Simulation summary

PBEsol+DMFT gives CN5V6 in Amm2, #38 a calculated bandgap energy of 0.00 eV. HSE12 predicts that MgOSc3 in Pm-3m, #221 (+1.5% shear strain between [110] and [001]) has a calculated bandgap energy of 0.00 eV. HSE06+D3(BJ) predicts that AuAlS2 in R-3m has a calculated bandgap energy of 2.43 eV. DFT-HSE06 predicts that Li3Lu2S6Sc in P-31m, #162 has a calculated bandgap energy of 2.72 eV. evGW@r2SCAN gives Cd2SSe in P-4m2, #115 a calculated bandgap energy of 1.86 eV. DFT-HSE06 gives BiPd4Sn in F-43m, #216 a calculated bandgap energy of 0.00 eV. DFT-r2SCAN gives CuPdS2 in Pmna, #53 a calculated bandgap energy of 0.00 eV. DD-RSH-CAM gives InN3ScY in P3m1, #156 (-0.75% biaxial strain in the (10-10) plane) a calculated bandgap energy of 2.32 eV. HLE17 gives Cu2HgSeSiTe3 in Cm, #8 (-3.6% uniaxial strain along [100]) a calculated bandgap energy of 0.47 eV. DFT-HSE06 gives C3NbTaV in P4mm, #99 a calculated bandgap energy of 0.00 eV. B1WC predicts that AgAlSiS4 in I-4 has a calculated bandgap energy of 3.92 eV. DFT-PBEsol gives Al3RhRu3Ta in Amm2, #38 a calculated bandgap energy of 0.00 eV. AM05 predicts that V2MnIr3 in P4/mmm has a calculated bandgap energy of 0.00 eV. DFT-HSE06 predicts that Si4GeSn3 in R3m has a calculated bandgap energy of 0.00 eV. DFT-HSE06 gives KAuF6 (potassium hexafluoroaurate) in R-3, #148 (on the lattice of RbAuF6) a calculated bandgap energy of 4.46 eV. DFT-HSE06 predicts that Mo5Nb3 in P4mm, #99 has a calculated bandgap energy of 0.00 eV. When CaTe (Fm-3m) is measured, the optical gap is 4.1 eV. DFT-HSE06 predicts that CaTe in F-43m has a calculated bandgap energy of 3.85 eV. DFT-HSE06 predicts that Ge3Sn in R3m, #160 has a calculated bandgap energy of 0.00 eV. In the lab, unstrained KTaO3 (Pm-3m) shows a band gap of 3.6 eV (powder, diffuse reflectance absorption spectroscopy). GW (G0W0 from PBE) gives cubic potassium tantalum oxide (+1.2% uniaxial strain along [001]) a calculated bandgap energy of 3.36 eV. HISS predicts that FeGa2Te4 in P-42m, #111 (-3.6% uniaxial strain along [001], other dimensions held) (remark: not the ground state) has a calculated bandgap energy of 1.24 eV. DFT-PBEsol predicts that AlIrTiZn in F-43m, #216 (-2% uniaxial strain along [111]) has a calculated bandgap energy of 0.29 eV. DFT-HSE06 gives MgIn2Se4 (magnesium indium selenide) in I-42m, #121 a calculated bandgap energy of 1.98 eV. DFT-PBEsol gives NbIrPb in F-43m a calculated bandgap energy of 0.73 eV. DFT-HSE06 gives Hf2N4VZr in P-6m2, #187 a calculated bandgap energy of 0.00 eV. DFT-HSE06 predicts that AgGa2LiS4 in I-42m, #121 has a calculated bandgap energy of 2.60 eV. PBE0 predicts that BrPTe in P3m1, #156 has a calculated bandgap energy of 1.95 eV. v2-sregTM gives CdPb2S3 in Immm, #71 (+0.8% biaxial strain in the (001) plane) a calculated bandgap energy of 0.80 eV. DFT-HSE06 gives MoTa2W3 in Amm2, #38 a calculated bandgap energy of 0.00 eV. DFT-r2SCAN predicts that HgS2Sn in P-3m1, #164 (remark: doubtful) has a calculated bandgap energy of 0.30 eV. rSCAN gives Mg3CdO4 in P-6m2 (on the lattice of Mg3ZnO4) a calculated bandgap energy of 2.15 eV. DFT-HSE06 gives Ba3CaTe4 in Cmmm, #65 a calculated bandgap energy of 2.26 eV. DFT-HSE06 gives Hg2MgS4Zn in I-42m, #121 a calculated bandgap energy of 1.83 eV.